Zr5Te6 (P-3m1) by r2SCAN => volume 26 Å³ per atom
ScNi4Sn (F-43m) by r2SCAN => volume 13 Å³ per atom [measured: volume 13.67 Å³/atom (diffraction)]
YGa3 (P63/mmc) by r2SCAN => volume 19 Å³ per atom
tetragonal Ta6MoFe (I4/mmm) by revTPSS => volume 16 Å³ per atom
ZnSc4N3 (P63/mmc) by r2SCAN => volume 14 Å³ per atom
orthorhombic Y2TeSe2 (Immm) by r²SCAN+rVV10 => volume 32 Å³ per atom
Nb6AlSn (Pm-3) by r2SCAN => volume 18 Å³ per atom
orthorhombic Sm3Cu4Ge4 (Immm) by r2SCAN => volume 18 Å³ per atom
tetragonal SrPd2As2 (I4/mmm) by r2SCAN => volume 20 Å³ per atom
orthorhombic SrCa2WN4 (Pbca) by r2SCAN => volume 17 Å³ per atom [measured: volume 16.82 Å³/atom (diffraction)]
rhombohedral ordered InSe0.75S0.25 (R3m) by r²SCAN+rVV10 => volume 29 Å³ per atom
orthorhombic Sc3Rh2Ga9 (Immm) by r2SCAN => volume 16 Å³ per atom
orthorhombic LaTc2Si2 (Imma) by r2SCAN => volume 18 Å³ per atom
tetragonal NiPdSn4 (P4/mmm) by r2SCAN => volume 21 Å³ per atom
rhombohedral tricalcium aluminate (R3c) by HSE06 => volume 14 Å³ per atom [measured: Ca3Al2O6 (Pm-3m): volume 13.43 Å³/atom (diffraction)]
orthorhombic NiPd2Te2 (Ibam) by r2SCAN => volume 19 Å³ per atom